DFT results

MnGe (P6/mmm) by HISS => calculated E_gap 0.0 eV; vs experiment: MnGe (P213): band gap = 0 eV (a metal, no gap)